Simulation summary

Task: estimate the BLYP result for Mg5SSe4 in I4/mmm.
Answer: volume 21.4 A^3/atom

Task: estimate the PBEsol result for CaRhGa in P4/nmm.
Answer: volume 20.6 A^3/atom

Q: What does PET-OMat-S (machine-learned potential) give for TiTaNi2Al4 in Pmm2 (-3% uniaxial strain along [001])?
A: The volume is 14.5 A^3/atom.

Task: estimate the PBEsol result for bismuth niobate in P2/c.
Answer: volume 13.1 A^3/atom
Measurements on BiNbO4 (P-1) find a volume of 13.55 Å³/atom (diffraction).

Task: estimate the r²SCAN+rVV10 result for herzenbergite (tin(II) sulfide) (pressurized to 2 GPa).
Answer: volume 23.3 A^3/atom
When SnS (Pnma) at ambient pressure is measured, the volume is 24.19 Å³/atom (diffraction).

Q: What does r2SCAN give for ZnTi3C2 MAX phase?
A: The volume is 12.5 A^3/atom.

Task: estimate the PBEsol result for Sc2O2Se in P-3m1 (uniaxially strained by -2% along [0001]).
Answer: volume 13.9 A^3/atom

Task: estimate the MS0 result for Mo2PbBaO6 in Fm-3m.
Answer: volume 13.0 A^3/atom

Task: estimate the r²SCAN+SOC result for La2MgSc in Pmm2.
Answer: volume 30.0 A^3/atom

Q: What does PET-OMat-S (machine-learned potential) give for In3Pd in Cmcm?
A: The volume is 24.9 A^3/atom.

Task: estimate the SOGGA result for Zn4CdSe4Te in R3m.
Answer: volume 24.2 A^3/atom

Task: estimate the PBEsol result for Ga4Mn in Im-3m (pressurized to 8 GPa).
Answer: volume 15.7 A^3/atom